PbSnCs₂Cl₃Br₃ [#6] | DFT-PBEsol | calculated E_gap 1.33 eV
zinc-blende GaN [F-43m], (110) surface, 4.8 Å film | PBE0@PBE | calculated E_gap 3.16 eV [expt.: bulk GaN (zincblende, F-43m): band gap = 3.3 eV (direct)]
Ni₂LaSiGe(110) [#107], 8.2 Å thick | DFT-r2SCAN | calculated E_gap 0.00 eV
bismuth telluride (Bi₂Te₃) [#166], 2D sheet, 1-layer-thick film | WC | calculated E_gap 1.00 eV [expt.: Bi2Te3 (rhombohedral tetradymite, R-3m): band gap = 0.14 eV (film, 10 layers, 300 K, ARPES)]
germanium carbide (GeC) [#166], (112̄0) surface, 9.8 Å thick | HSEsol | calculated E_gap 0.00 eV
GaAl₂InAs₃Sb [#8] | DFT-HSE06 | calculated E_gap 0.88 eV
NbTaLi₂O₆ [#146] | DFT (LDA) | calculated E_gap 3.39 eV
CdCl2-type cadmium bromide | PBE+D3 | calculated E_gap 2.73 eV [expt.: band gap = 4.5 eV]